| Compound | Space group | Case | Method | Result | measured |
|---|---|---|---|---|---|
| LuPtSn | P-62m | - | r2SCAN | net magnetic moment 0.00 μB/atom | - |
| CsBa5Ta4Nb2O18 | P4/mmm | - | r2SCAN | net magnetic moment 0.00 μB/atom | - |
| Ba<sub>6</sub>Sn<sub>2</sub>NBr | I4/m | - | r2SCAN | net magnetic moment 0.00 μB/atom | - |
| cesium indium oxide (Cs<sub>2</sub>In<sub>2</sub>O<sub>3</sub>) | P2<sub>1</sub>3 | - | r2SCAN | electronic permittivity by r2SCAN 4.39 | - |
| Li<sub>2</sub>BeSiO<sub>4</sub> | I-4 | (100) slab | r2SCAN | surface energy 1.53 J/m2 | - |
| intermetallic La<sub>3</sub>Cu<sub>9</sub>Zn<sub>2</sub> | Immm | - | anisotropic Eliashberg theory in r²SCAN | superconducting temperature by anisotropic Eliashberg theory in r2SCAN 0.9 K | - |
| KNaNbOF<sub>5</sub> | Pna2<sub>1</sub> | - | r2SCAN | volume 15.8 Å³/atom | volume = 15.75 Å³/atom (153 K, diffraction) |
| InRh3S6 | I41/amd | - | r²SCAN+rVV10 | shear modulus 34 GPa; Young's modulus 91 GPa | - |
| ZnAlON | Pmm2 | - | r2SCAN | density 4.61 g/cm³; energy above competing phases 56 meV/atom; cohesive energy 4.81 eV/atom | - |
| silver cadmium phosphide (Ag<sub>4</sub>CdP<sub>12</sub>) | P2<sub>1</sub>/c | temperature: 300 | HSE06 | share of the heat-carrying phonons' scattering that is by four-phonon collisions at 300 K by the Boltzmann equation in HSE06 19.0 %; free path beyond which half of the heat is carried at 300 K by the Boltzmann equation in HSE06 4.0 nm | - |
| B<sub>3</sub>AsSe<sub>2</sub> | R3m | - | optB88-vdW | formation energy -0.09 eV/atom | - |
| IrPSe | P2<sub>1</sub>3 | - | HSE06 | computed least direct gap 2.78 eV; density 10.30 g/cm³; energy above competing phases 16 meV/atom | density = 10.3 g/cm³ (pyrite type, 298 K, ordered, X-ray density) |
| scandium zirconium oxide (Sc<sub>2</sub>ZrO<sub>5</sub>) | Cmcm | - | r2SCAN | density 4.01 g/cm³; energy above competing phases 20 meV/atom; cohesive energy 7.27 eV/atom | - |
| ordered Hf<sub>0.25</sub>Zr<sub>1.75</sub>O<sub>3</sub>S | P2<sub>1</sub> | - | r2SCAN | formation energy -3.24 eV/atom | - |
| Zr6NbS8 | P-6m2 | - | r2SCAN | formation energy -1.72 eV/atom | - |
| GeO | P2<sub>1</sub>2<sub>1</sub>2<sub>1</sub> | - | Boltzmann equation in r²SCAN | share of the lattice thermal conductivity that is tunnelling between modes at 300 K by the Boltzmann equation in r2SCAN 9.02 %; ratio of the best direction's lattice thermal conductivity to the worst's at 300 K by the Boltzmann equation in r2SCAN 1.06; lattice thermal conductivity in its worst direction at 300 K by the Boltzmann equation in r2SCAN 2.58 W/(m K); mean width of the phonons, as a share of their frequency, at 300 K by the Boltzmann equation in r2SCAN 2.81 %; mean lattice thermal conductivity in r2SCAN at 300 K 2.64 W/(m K) | - |